First-principles data

Compound  Symmetry  Case  observed  Theory  Remark  Result
Pb4Cd2SnTe7  R3m  -  -  AM05  doubtful: it includes the strain energy of another functional's geometry  ΔH_f -0.32 eV per atom
strontium peroxide  Cmcm  -  -  hybrid DFT (HSE06)  -  calculated band gap E_g 4.41 eV
YAl2CNO  R-3m  -  -  MACE-MPA-0 (machine-learned potential)  -  Hill-averaged shear modulus G_H 104.1 GPa; Young's modulus (Voigt–Reuss–Hill average) 253.4 GPa; elastic stiffness coefficient c11 293.8 GPa; elastic stiffness coefficient c12 99.12 GPa; elastic stiffness coefficient c13 72.23 GPa; elastic stiffness coefficient c33 272.3 GPa
Ti2MoNi  P4/mmm  -  -  hybrid DFT (HSE06)  doubtful  mean Fermi velocity ⟨v_F⟩ 5.051 10⁵ m/s
SrAgCuSi2  I-4m2  -  -  SevenNet-l3i5 (machine-learned potential)  -  Hill-averaged shear modulus G_H 30.84 GPa; Young's modulus (Voigt–Reuss–Hill average) 81.34 GPa; elastic stiffness coefficient c11 110.9 GPa; elastic stiffness coefficient c12 43.81 GPa; elastic stiffness coefficient c13 62.34 GPa; elastic stiffness coefficient c33 119.5 GPa
CaH4O2Br2  C2/m  -  -  MACE-MPA-0+D3(BJ) (machine-learned potential)  without LO-TO splitting  highest phonon wavenumber at q = 0 (without LO–TO splitting) 3451 cm-1
NiSi2P3  Imm2  +1% uniaxial strain along [100]  -  MACE-MPA-0 (machine-learned potential)  -  softest optical mode frequency at q = 0 (negative if unstable) 99.01 cm-1
ditungsten nitride  R-3m  at 8 GPa  -  WC  -  softest optical mode frequency at q = 0 (negative if unstable) 102.5 cm-1
InAl2P2Sb  Cm  +1.2% uniaxial strain along [100]  -  DFT (r2SCAN)  -  strain energy per atom 1.337 meV atom⁻¹; uniaxial stress σ (positive in tension) 1.446 GPa
CdZn3Te4  P-4m2  -  -  AK13  -  average ε_∞ 6.926; directionally averaged long-wavelength refractive index 2.632
magnesium cyanamide  R-3m  -  formation enthalpy -60.3 kcal/mol (298 K)  DFT (LDA)  doubtful: it includes the strain energy of another functional's geometry  ΔH_f -0.81 eV per atom
In5AlSb6  P3m1  -  -  PET-OMAD-S (machine-learned potential)  -  ΔH_f -0.07 eV per atom
ε-Ag3Sn  Pmmn  +1.5% uniaxial strain along [010], other dimensions held  -  DFT (r2SCAN)  -  density of electronic states g(E) within roughly 0.2 eV on either side of the Fermi level 0.253 states/eV per atom; strain energy per atom 1.627 meV atom⁻¹; uniaxial stress σ (positive in tension) 1.681 GPa
K2Na2SiCN4  Cm  -  -  DFT (r2SCAN)  -  average volume per atom 17.8 Å³ per atom
MnCo4Tl2In  Pmmm  -  -  LDA+SOC  -  magnetization M 0.66 Bohr magnetons per atom
Pt3Au2  P-3m1  -  -  hybrid DFT (HSE06)  -  softest optical mode frequency at q = 0 (negative if unstable) 21.41 cm-1
VMo2S4  C2/m  -  volume 16.03 Å³/atom (diffraction)  DFT (PBEsol)  not the ground state  average volume per atom 15.3 Å³ per atom
PtPd2  Cmcm  -4.5% uniaxial strain along [001], other dimensions held  -  rev-vdW-DF2  -  density of electronic states g(E) within roughly 0.2 eV on either side of the Fermi level 1.812 states/eV per atom; strain energy per atom 26.49 meV atom⁻¹; uniaxial stress σ (positive in tension) -13.48 GPa
Ir4Cu3  R3  -  -  DFT (PBEsol)  without LO-TO splitting  highest phonon wavenumber at q = 0 (without LO–TO splitting) 225 cm-1
In5PAs4  I-4m2  +2.4% biaxial strain in the (001) plane  -  SevenNet-l3i5+D3(BJ) (machine-learned potential)  without LO-TO splitting  highest phonon wavenumber at q = 0 (without LO–TO splitting) 313 cm-1
Sc2S  P4/nmm  +1.5% biaxial strain in the (100) plane  -  DFT (r2SCAN)  -  average volume per atom 20.9 Å³ per atom
YCu2Si2  I4/mmm  -  -  hybrid DFT (HSE06)  without LO-TO splitting  highest phonon wavenumber at q = 0 (without LO–TO splitting) 459 cm-1
magnesium zirconate  R32  -  -  WC  doubtful: it includes the strain energy of another functional's geometry  ΔH_f -3.07 eV per atom
CaLa2AlO  P4/mmm  -  -  DFT (r2SCAN)  -  ρ(300 K) 37.6 μΩ-cm
Rb2CaMgSb2  P-4m2  -  -  DFT (r2SCAN)  -  average volume per atom 37.5 Å³ per atom
KAuS2  Pmmm  -  -  MGGAC  -  m_h* (harmonic average over directions) 0.867 m_0
strontium bromide  Fm-3m  on the lattice of BaBr2  -  hybrid DFT (HSE06)  -  calculated band gap E_g 4.95 eV
Ba2CdTeO6  R-3  +1.2% biaxial strain in the (0001) plane  unstrained Ba2CdTeO6 (Fm-3m): highest zone-centre phonon 745 cm⁻¹ (powder, Raman)  r2SCAN+D3(BJ)-ATM  without LO-TO splitting  highest phonon wavenumber at q = 0 (without LO–TO splitting) 716 cm-1
SnGe3Si6  R3m  -1.2% biaxial strain in the (0001) plane  -  r2SCAN0  -  average volume per atom 21.5 Å³ per atom
BaNiZnAl2  I4mm  -  -  rVV10+U  -  density of electronic states g(E) within roughly 0.2 eV on either side of the Fermi level 0.753 states/eV per atom
BeHg2Zn2Se5  I-4m2  -2.4% uniaxial strain along [100]  -  hybrid DFT (HSE06)  -  calculated lowest direct bandgap 1.260 eV; strain energy per atom 3.077 meV atom⁻¹; uniaxial stress σ (positive in tension) -1.714 GPa
LuAsO4  I41/amd  -  -  hybrid DFT (HSE06)  -  calculated band gap E_g 5.83 eV